rutile tin dioxide (P4₂/mnm) was studied in PET-MAD-S 1.6 (machine-learned potential), where its mean atomic volume equals 12.1 A^3/atom. When it is measured, the volume is 11.92 Å³/atom (diffraction).
monoclinic W₂MoSi₄Ge₂ (C2) was studied in PBEsol, where its mean atomic volume equals 13.8 A^3/atom.
B-Nb2O5 (C2/c) was studied in MACE-MPA-0 (machine-learned potential), where its mean atomic volume equals 12.8 A^3/atom. In experiments on it, the volume is 11.91 Å³/atom (diffraction).
Within vdW-DF-cx, zinc blende cadmium telluride is found to have a mean atomic volume of 34.2 A^3/atom. Experimentally, CdTe (F-43m) has a volume of 34.01 Å³/atom (diffraction).
Within LDA, ScGaAl2O6 (R3) is found to have a mean atomic volume of 9.3 A^3/atom.
Within r2SCAN, GaAl3As4 (Amm2) is found to have a mean atomic volume of 22.8 A^3/atom.
Within PBEsol, monoclinic TiTaGeSi₃ (C2) is found to have a mean atomic volume of 14.5 A^3/atom.
rock salt yttrium nitride was studied in rev-vdW-DF2, where its mean atomic volume equals 14.7 A^3/atom. Measurements on it find a volume of 14.65 Å³/atom (diffraction).
Within PET-OMat-S (machine-learned potential), rhombohedral gallium(III) sulfide (R3̄c) is found to have a mean atomic volume of 18.8 A^3/atom. Measurements on Ga2S3 (Cc) find a volume of 21.34 Å³/atom (294 K, diffraction).
Within PBEsol, tetragonal Ti₂Mo₂CN (I4̄m2) is found to have a mean atomic volume of 12.4 A^3/atom.
monoclinic Sb₃GaSe₄Te₂ (Cm) was studied in r2SCAN+D3(BJ), where its mean atomic volume equals 28.0 A^3/atom.
Within PBEsol, In5P2AsSb2 (Cm) is found to have a mean atomic volume of 29.4 A^3/atom.
monoclinic InGa₂Al₄PAs₆ (Cm) was studied in MACE-MPA-0 (machine-learned potential), where its mean atomic volume equals 23.8 A^3/atom.
orthorhombic Na₉Sb₂P (Immm) was studied in PET-MAD-S 1.6 (machine-learned potential), where its mean atomic volume equals 24.3 A^3/atom.
Within PW91, orthorhombic Sr₃ZrHfSnO₉ (Amm2) is found to have a mean atomic volume of 14.3 A^3/atom.
monoclinic magnesium metasilicate (C2/m) was studied in SevenNet-0 (machine-learned potential), where its mean atomic volume equals 10.4 A^3/atom. In the lab, MgSiO3 (Pbca) shows a volume of 10.40 Å³/atom (diffraction).
Within PET-OMAD-S+D3(BJ) (machine-learned potential), hexagonal Ca₃Ag₃P₂As (P6̄2m) is found to have a mean atomic volume of 18.7 A^3/atom.
Within PBE, vanadium aluminum carbide MAX phase is found to have a mean atomic volume of 12.0 A^3/atom.
monoclinic TiMoGe₂Si₂ (C2) was studied in PBE, where its mean atomic volume equals 14.8 A^3/atom.
orthorhombic Ta₃Mo₂C₅ (Immm) was studied in PBE, where its mean atomic volume equals 10.9 A^3/atom.
rhombohedral Sn₂S₃Te (R3̄m) was studied in PBEsol, where its mean atomic volume equals 25.5 A^3/atom.
Within GFN1-xTB (tight binding), triclinic Si₅C₄Sn (P1) is found to have a mean atomic volume of 13.5 A^3/atom.
CdCaAsCl (P-6m2) was studied in PBE, where its mean atomic volume equals 29.4 A^3/atom.
gamma-molybdenum monocarbide was studied in PET-OMat-S (machine-learned potential), where its mean atomic volume equals 10.4 A^3/atom.
Within PET-OMAD-S (machine-learned potential), rhombohedral SrLi₄CTe (R3m) is found to have a mean atomic volume of 17.4 A^3/atom.
orthorhombic Sc₂In₄AlGaN₈ (Amm2) was studied in PET-OMat-S (machine-learned potential) (remark: doubtful: the cells may differ in a second way, such as a distortion that only some of them made, so their differences needn't come from the stated change), where its mean atomic volume equals 11.9 A^3/atom.
Within PET-OMAD-S (machine-learned potential), CuPt-ordered InGaAs₂ (R3m) is found to have a mean atomic volume of 25.5 A^3/atom.
Within PBEsol, orthorhombic Ba₂Sn (Pnma) is found to have a mean atomic volume of 42.0 A^3/atom.
Within optB88-vdW, monoclinic Ga₂YInAl₂N₆ (Cm) is found to have a mean atomic volume of 10.9 A^3/atom.
Within PET-OMat-S+D3(BJ) (machine-learned potential), In3AlGaN2As3 (Cm) is found to have a mean atomic volume of 20.1 A^3/atom.
orthorhombic YScInN₃ (Imm2) was studied in SevenNet-0 (machine-learned potential), where its mean atomic volume equals 13.2 A^3/atom.
Within PET-OMat-S+D3(BJ) (machine-learned potential), ZrSnS4 (P2/m) is found to have a mean atomic volume of 22.3 A^3/atom.